DFT results

CdCr₂Se₄ in Fd-3m, on the lattice of CuCr2Se4 by PBEsol -> net spin moment 0.9 μ_B/atom; vs measured: CdCr2Se4 (spinel, Fd-3m): saturation moment per atom = 0.849 μB (single crystal, 4.2 K, flux grown)
CoAgNi in P3m1 by revPBE (remark: doubtful) -> net spin moment 0.0 μ_B/atom
Co₃HgC in Pm-3m by r²SCAN -> net spin moment 1.0 μ_B/atom
Sc₂Mn₂N₃Cl₃ in P-6m2 by LDA -> net spin moment 0.7 μ_B/atom
CoTeO₃ in Pnma by PBE+U -> net spin moment 0.6 μ_B/atom
MoFeNi in P3m1 by LDA (remark: doubtful) -> net spin moment 0.8 μ_B/atom
Fe₇Ni in P-6m2, -1% uniaxial strain along [0001] by PBEsol -> net spin moment 0.2 μ_B/atom
TaMoCo₆ in P4/mmm by LDA (remark: doubtful) -> net spin moment 0.0 μ_B/atom
TiFeO₂F₂ in C2/c by PBE+U -> net spin moment 0.0 μ_B/atom
Ba₂CoWO₆ in Fm-3m by LAK -> net spin moment 0.3 μ_B/atom; vs measured: saturation moment per atom = 0.21 μB (in a saturating field, 1.6 K, pulsed-field magnetization)
MnP₂O₇ in P6₃/m, spins ferromagnetic by PBE+U -> net spin moment 0.3 μ_B/atom
Mn₂ZrPbO₆ in R3 by LDA -> net spin moment 0.2 μ_B/atom
FePtPdNi in Pmmm, +1.5% biaxial strain in the (010) plane by PBEsol -> net spin moment 1.2 μ_B/atom
MnS in P6₃/mmc, -3.6% uniaxial strain along [0001] by PBE -> net spin moment 0.0 μ_B/atom
Ba₂SrMn₃O₇ in Pmmm by r²SCAN -> net spin moment 1.0 μ_B/atom
NiCrO₄ in Cmcm, +1% uniaxial strain along [100] by PBEsol -> net spin moment 0.3 μ_B/atom